| Compound | Symmetry | System | Theory | Volume [Å^3/atom] | lab value |
|---|---|---|---|---|---|
| CaAg2Ga3 intermetallic | P6/mmm | - | r2SCAN | 19 | - |
| Sc2Pd4ZnIn intermetallic | C2/m | C2/m site ordering | PBEsol | 16 | - |
| Fr2NiF6 | Fm-3m | -0.75% biaxial strain in the (001) plane | PET-MAD-S 1.6 (machine-learned potential) | 20 | - |
| PdAu2In intermetallic | P3m1 | under uniaxial strain of -1.5% in the [11-20] direction | WC | 18 | - |
| C7H7FN2S | P-1 | at 2 gigapascals | HSE06+D3 | 9 | - |
| Sc2AuIn3 intermetallic | P3m1 | - | r2SCAN | 22 | - |
| niobium chromium nitride NbCrN | P4/nmm | - | PBEsol | 11 | volume 11.36 Å³/atom (diffraction) |
| TiIr2 intermetallic | Cmmm | - | HSE06 | 14 | - |
| nickel manganese antimonide Ni2MnSb | Pm-3m | -3.6% biaxial strain parallel to (001) | PBEsol | 14 | unstrained Ni2MnSb (Fm-3m): volume 13.50 Å³/atom (diffraction) |
| hafnium indium telluride Hf2InTe4 | P2/m | under uniaxial strain of +2% in the [010] direction | SevenNet-l3i5 (machine-learned potential) | 35 | - |
| In3GaTe2S2 | F222 | - | r2SCAN | 29 | - |
| barium tungsten oxide Ba3WO6 | Fm-3m | - | PBEsol | 17 | - |
| Ta3GeN | Cmcm | - | PET-OMat-S (machine-learned potential) | 15 | - |
| AuAg2In4 intermetallic | C2/m | - | PET-OMAD-S (machine-learned potential) | 22 | - |
| Ga2Se2Te | I41md | -0.75% biaxial strain parallel to (001) | r2SCAN | 29 | unstrained Ga2Se2Te (I41md): volume 28.26 Å³/atom (diffraction) |
| Au4B | R-3m | -2.4% biaxial strain in the (0001) plane | r2SCAN | 16 | - |